Simulation summary

Q: What does HSE give for HfCuGa (P63/mmc)?
A: The density of states within about 0.4 eV of the Fermi level is 0.477 states/eV per atom.

Q: What does GGA-PBEsol give for NdPt2Si2 (I4/mmm)?
A: The lattice constant a is 4.116 Å, the lattice constant c is 10.14 Å, the density is 11.42 g/cm³, the mean distance to the nearest neighbour is 2.561 Å and the mean distance from Si to its 5 nearest neighbours is 2.443 Å.

Task: estimate the SOGGA result for intermetallic Ti2MgZnGa2 (P-6m2) (1:1 superlattice).
Answer: volume 15.6 Å³/atom

Task: estimate the AM05 result for hafnium ruthenium silicide (HfRuSi) (P-6m2).
Answer: energy of formation -0.73 eV/atom

Q: What does r²SCAN give for NiSiGe (P4/mmm) (2:2 superlattice)?
A: The elastic Debye temperature is 363.4 K.

Task: estimate the optB88-vdW result for tantalum molybdenum carbide (TaMoC2) (P-6m2) (2:2 superlattice) (remark: doubtful: it includes the strain energy of another functional's geometry).
Answer: energy of formation -0.29 eV/atom

Task: estimate the HSE result for Ti3Sn (Pm-3n).
Answer: density of states within about 0.4 eV of the Fermi level 1.175 states/eV per atom

Task: estimate the HSE result for CsKTlGaPb2 (Pmm2) (1:1 superlattice).
Answer: calculated band gap 0.00 eV

Task: estimate the PET-OMAD-S (machine-learned potential) result for intermetallic HfScRu (Pmmm) (1:1 superlattice).
Answer: shear modulus (Hill average) 56.62 GPa, Young's modulus (Hill average) 145.1 GPa, Poisson's ratio (Hill average) 0.281, longitudinal speed of sound in a polycrystal 4.345 km/s, transverse speed of sound in a polycrystal 2.397 km/s and elastic Debye temperature 302.2 K

Experiment gives DyAsO4 (I41/amd) a volume of 13.10 Å³/atom (diffraction).
Task: estimate the GGA-PBEsol result for DyAsO4 (I4_1/amd).
Answer: volume 13.2 Å³/atom

Task: estimate the r²SCAN result for ordered Sn0.5Si0.5O2 (I4_1/a).
Answer: energy of formation -2.30 eV/atom

Task: estimate the r²SCAN result for Ba2BiSbO6 (Cm) (2 + 2 superlattice).
Answer: mean electron mass 0.27 m_e

Q: What does GGA-PBEsol give for FePtMn2Co2Ni2 (Amm2) (1:1 superlattice)?
A: The calculated band gap is 0.00 eV.

Task: estimate the PET-OMat-S (machine-learned potential) result for intermetallic AgCu2InBi2 (P-4m2).
Answer: energy of formation 0.11 eV/atom

Q: What does HSE give for LiYbAg2SbP (P3m1) (1:1 superlattice)?
A: The calculated band gap is 0.00 eV.

Task: estimate the r²SCAN result for Zr4FeCo (I422).
Answer: volume 18.5 Å³/atom